First-principles data

Measurements on Ga2Al3N5 (alloy, P63mc) find a band gap of 5.0 eV (film, 10 K, band-edge photoluminescence peak). Calculations on monoclinic Ga₂Al₃N₅ (space group C2/m) with LDA yield a theoretical widest DOS gap near the Fermi level EF of 2.271 eV and a theoretical highest occupied to lowest unoccupied eigenvalue gap of 2.271 eV.
Experimentally, undoped TeO3 (R-3c) has a band gap of 3.1 eV (reanalysis of a published diffuse reflectance spectrum). With r2SCAN+rVV10, we obtain for a manganese dopant on a tellurium site in β-tellurium trioxide (12.5% Mn-doped) a theoretical widest DOS gap near the Fermi level EF of 1.445 eV and a theoretical highest occupied to lowest unoccupied eigenvalue gap of 0.000 eV.
With HSEsol, we obtain for Zn substituting for In (site 1 of 6) in In3AlN4 (space group P3m1) (1 in 18) (remark: doubtful: a missing or small moment may come from starting with too little spin, or none) a theoretical widest DOS gap near the Fermi level EF of 0.799 eV, a theoretical highest occupied to lowest unoccupied eigenvalue gap of 0.000 eV, a net spin magnetic moment per cell of 0.000 μ_B and a highest spin magnetic moment among all atomic sites of 0.000 μ_B.
Calculations on triclinic Ga₄B₄P₅TeSb₂ (space group P1) (dopants close together) with OFR2 (remark: doubtful) yield a theoretical widest DOS gap near the Fermi level EF of 0.630 eV.
With HSE06, we obtain for a phosphorus dopant on a nitrogen site (site 6 of 6) in monoclinic YTa₃N₆ (space group P2₁/m) (site fraction 1/24) a theoretical widest DOS gap near the Fermi level EF of 1.032 eV and a theoretical highest occupied to lowest unoccupied eigenvalue gap of 1.032 eV.
With PBE0, we obtain for a neutral Al vacancy (site 4 of 4) in ScGaAl4N6 (space group P3m1) (36-atom cell) (remark: doubtful: the moment doesn't fit the electron count, so bands are partly filled on this k-mesh) a theoretical widest DOS gap near the Fermi level EF of 2.698 eV, a theoretical highest occupied to lowest unoccupied eigenvalue gap of 0.000 eV, a net spin magnetic moment per cell of 1.5 μ_B and a highest spin magnetic moment among all atomic sites of 0.549 μ_B.
Calculations on Si substituting for As in In4P2AsSb (space group I-42m) (1 in 4) with HSE06 yield a theoretical widest DOS gap near the Fermi level EF of 0.413 eV and a theoretical highest occupied to lowest unoccupied eigenvalue gap of 0.000 eV.
With PBEsol, we obtain for a nitrogen dopant on an oxygen site (site 4 of 7) in triclinic SrHgAs₂O₇ (space group P1̄) (site fraction 1/28) a theoretical widest DOS gap near the Fermi level EF of 0.788 eV and a theoretical highest occupied to lowest unoccupied eigenvalue gap of 0.788 eV.
With HSE06, we obtain for I substituting for S in LaAuSTe (space group Pbcm) (1 in 8) a theoretical widest DOS gap near the Fermi level EF of 1.269 eV and a theoretical highest occupied to lowest unoccupied eigenvalue gap of 0.000 eV.
Calculations on a phosphorus dopant on a selenium site (site 3 of 3) in orthorhombic Ga₄Se₃S (space group Pmc2₁) (site fraction 1/12) with HSE06+D3(BJ) yield a theoretical widest DOS gap near the Fermi level EF of 1.489 eV and a theoretical highest occupied to lowest unoccupied eigenvalue gap of 0.000 eV.
With HSE06, we obtain for S substituting for Br in RbCaBrI2 (space group P21/m) (1 in 6) a theoretical widest DOS gap near the Fermi level EF of 2.643 eV, a theoretical highest occupied to lowest unoccupied eigenvalue gap of 1.887 eV and a net spin magnetic moment per cell of 1 μ_B.
With LAK, we obtain for orthorhombic In₃Al₃P₂As₄ (space group C222) a theoretical widest DOS gap near the Fermi level EF of 2.074 eV and a theoretical highest occupied to lowest unoccupied eigenvalue gap of 2.074 eV.
With HSE06, we obtain for a neutral Cl interstitial in RbGeVCl6 (space group P312) (27-atom cell) (remark: doubtful) a theoretical widest DOS gap near the Fermi level EF of 1.305 eV.
Calculations on a neutral mercury antisite on the zinc site (site 4 of 4) in monoclinic Hg₂Zn₄STe₅ (space group Cm) (periodic cell with 36 atoms) with TPSSh yield a theoretical widest DOS gap near the Fermi level EF of 0.858 eV and a theoretical highest occupied to lowest unoccupied eigenvalue gap of 0.858 eV.
With HSE06, we obtain for a neutral oxygen-site vacancy (next to 5 Mg and 1 Zn) in tetragonal Mg₆VZnO₈ (space group P4/mmm) (periodic cell with 32 atoms) a theoretical widest DOS gap near the Fermi level EF of 1.999 eV, a theoretical highest occupied to lowest unoccupied eigenvalue gap of 1.999 eV, a net spin magnetic moment per cell of 6 μ_B and a highest spin magnetic moment among all atomic sites of 2.377 μ_B.
With HSE06, we obtain for rhombohedral Sr₃Bi₂ (tristrontium dibismuthide) (space group R3̄c) a theoretical widest DOS gap near the Fermi level EF of 1.007 eV and a theoretical highest occupied to lowest unoccupied eigenvalue gap of 1.007 eV.
With HSE06, we obtain for a neutral In vacancy (site 2 of 2) in Y3Sc3In2N8 (space group Pm) (32-atom cell) (remark: doubtful: the run may have ended in a false, metastable or unconverged electronic or spin state) a theoretical widest DOS gap near the Fermi level EF of 0.651 eV, a theoretical highest occupied to lowest unoccupied eigenvalue gap of 0.000 eV and a highest spin magnetic moment among all atomic sites of 0.557 μ_B.
Calculations on a lithium dopant on a sodium site in monoclinic NaO₄I (space group C2/c) (site fraction 1/4) with PBEsol (remark: doubtful) yield a theoretical widest DOS gap near the Fermi level EF of 2.046 eV.
Calculations on a neutral potassium-site vacancy in monoclinic K₂P₂O₅F₂ (space group C2/c) (periodic cell with 44 atoms) with HSE12 yield a theoretical widest DOS gap near the Fermi level EF of 7.156 eV, a theoretical highest occupied to lowest unoccupied eigenvalue gap of 0.150 eV, a net spin magnetic moment per cell of 1 μ_B and a highest spin magnetic moment among all atomic sites of 0.227 μ_B.
With r2SCAN-L, we obtain for a neutral P-on-In antisite in InAl3PAs3 (space group Pmm2) (32-atom cell) a theoretical widest DOS gap near the Fermi level EF of 0.352 eV.
Calculations on an arsenic dopant on a tin site (site 1 of 2) in tetragonal Sn₃Si₅ (space group I4̄2m) (site fraction 1/15) with SCAN+rVV10 yield a theoretical widest DOS gap near the Fermi level EF of 0.717 eV and a theoretical highest occupied to lowest unoccupied eigenvalue gap of 0.000 eV.
Calculations on orthorhombic Cd₅S₃Se₂ (space group Imm2) with HSE06 yield a theoretical widest DOS gap near the Fermi level EF of 1.674 eV and a theoretical highest occupied to lowest unoccupied eigenvalue gap of 1.674 eV.
With PBEsol, we obtain for Ga8P5As3 (space group R3m) a theoretical widest DOS gap near the Fermi level EF of 0.947 eV and a theoretical highest occupied to lowest unoccupied eigenvalue gap of 0.947 eV.
With B1WC, we obtain for a gallium dopant on an aluminum site (site 2 of 2) in triclinic ZnAl₂SeTe₃ (space group P1) (25% Ga-doped) a theoretical widest DOS gap near the Fermi level EF of 2.015 eV and a theoretical highest occupied to lowest unoccupied eigenvalue gap of 2.015 eV.
With DD-r2SCANH, we obtain for a beryllium dopant on an aluminum site (4-fold site) in brownmillerite-type dicalcium aluminate (site fraction 1/8) a theoretical widest DOS gap near the Fermi level EF of 6.059 eV and a theoretical highest occupied to lowest unoccupied eigenvalue gap of 0.000 eV.
With HSE06, we obtain for a neutral Sb-on-As antisite (site 2 of 3) in Al6As5Sb (space group Pmm2) (72-atom cell) a theoretical widest DOS gap near the Fermi level EF of 1.503 eV and a theoretical highest occupied to lowest unoccupied eigenvalue gap of 1.503 eV.
Calculations on a silicon dopant on an antimony site (site 2 of 4) in monoclinic Ga₅AlAs₂Sb₄ (space group Pm) (25% Si-doped) with HSE06 yield a theoretical widest DOS gap near the Fermi level EF of 0.542 eV and a theoretical highest occupied to lowest unoccupied eigenvalue gap of 0.000 eV.
When undoped MgWO4 (wolframite, P2/c) is measured, the band gap is 4.06 eV (direct, optical absorption). With HSEsol, we obtain for a scandium dopant on a tungsten site in wolframite-type magnesium tungsten oxide (site fraction 1/4) a theoretical widest DOS gap near the Fermi level EF of 2.293 eV, a theoretical highest occupied to lowest unoccupied eigenvalue gap of 1.300 eV, a net spin magnetic moment per cell of 3 μ_B and a highest spin magnetic moment among all atomic sites of 0.717 μ_B.
Calculations on neutral interstitial sulfur in orthorhombic BaCaZnS₃ (space group Cmcm) (periodic cell with 36 atoms) with r2SCAN yield a theoretical widest DOS gap near the Fermi level EF of 1.934 eV and a theoretical highest occupied to lowest unoccupied eigenvalue gap of 1.934 eV.
Calculations on a tin dopant on a bismuth site (site 2 of 2) in monoclinic SrBiO₃ (space group C2/c) (site fraction 1/8) with TM yield a theoretical widest DOS gap near the Fermi level EF of 0.506 eV and a theoretical highest occupied to lowest unoccupied eigenvalue gap of 0.000 eV.
With DD-r2SCANH, we obtain for Al2B5N7 (space group Cm) a theoretical widest DOS gap near the Fermi level EF of 3.996 eV and a theoretical highest occupied to lowest unoccupied eigenvalue gap of 3.996 eV.
With DD-RSH-CAM, we obtain for Cd2ZnS3 (space group Cm) a theoretical widest DOS gap near the Fermi level EF of 3.040 eV and a theoretical highest occupied to lowest unoccupied eigenvalue gap of 3.040 eV.